Simulation summary

Calculations on CaSn₂ [R3̄m] with DFT (PBEsol) yield a Debye temperature derived from elastic moduli of 244.1 K.
Calculations on SrAs₂SeS₃ [P1] with DFT (r2SCAN) yield a formation enthalpy of -0.78 eV/atom.
Calculations on Se replacing P in Ca₃BPO₃ [P6₃/mmc] (1 in 6) with hybrid DFT (HSE06) (remark: doubtful) yield a total spin magnetic moment of the cell of 0.500 μB and a maximum local spin moment of 0.015 μB.
With DFT (r2SCAN), we obtain for CaAg₂IrF₈ [P2/m] a unit cell dimension a of 4.177 Å, a lattice constant b of 7.187 Å and a c lattice constant of 5.613 Å.
Calculations on Pd replacing Mo in molybdite (MoO₃) (25% Pd) with DFT-LDA yield a total spin magnetic moment of the cell of 2.056 μB and a maximum local spin moment of 0.874 μB.
With vdW-DF-cx, we obtain for a neutral Ir vacancy in IrSn4 [C2/m] (30-atom cell, Ir-rich) (remark: doubtful: it includes the strain energy of another functional's geometry) a formation enthalpy of 1.39 eV.
Calculations on a (101)-oriented Mg₄Pt₅Al surface [P4/mmm] (8.6 Å film) with r2SCAN+SOC (remark: doubtful: it includes the strain energy of another functional's geometry) yield a surface energy γ of 1.84 J/m2.
Calculations on a (010)-oriented Sc₂InN₃ surface [C2/c] (14.4 Å film) with DFT (PBEsol) yield an E_vac − E_CBM of 3.77 eV.
Calculations on CrB-type ScSi with DFT (r2SCAN) yield a unit cell dimension a of 3.992 Å, a lattice constant b of 9.894 Å and a c lattice constant of 3.662 Å. Experiment gives it a = 3.988, b = 9.882, c = 3.659 Å (powder, experimental cell quoted from ICSD 42946, on the paper's own axes).
Calculations on BaPdRhCd [Pmn21] with hybrid DFT (HSE06) (remark: doubtful: it includes the strain energy of another functional's geometry) yield a ΔE_mix vs. Pmmn BaPd₂Cd and Pmmn BaRh₂Cd of 36.09 meV/atom.
Calculations on Tl replacing In in AgInSe₂ [R3̄m] (1 in 7) with DFT (PBEsol) yield a density of states N(E) averaged over approximately EF ± 0.4 eV of 0.388 states/eV per atom.
Calculations on La₂Sc₂In₂O [I4/mmm] with DFT (PBEsol) yield a density of states N(E) averaged over approximately EF ± 0.4 eV of 0.690 states/eV per atom.
Calculations on a (010)-oriented LaO₂ surface [C2/m] (10.2 Å film) with MVS yield an E_vac − E_CBM of 0.50 eV.
Calculations on K₂HfH₆ [P6̄2m] with optB86b-vdW yield an electron effective mass of 1.43 m_0.
Calculations on a (101̄0)-oriented EuHgPb surface [P6₃mc] (4.3 Å film) with PBEsol+SOC yield a magnetic moment of 2.41 μB/atom.
Calculations on a neutral Cr vacancy in LaCr₆S₈ [R3̄] (30-atom cell, from the pure elements) with DFT (r2SCAN) (remark: doubtful: it includes the strain energy of another functional's geometry) yield a formation enthalpy of -0.90 eV.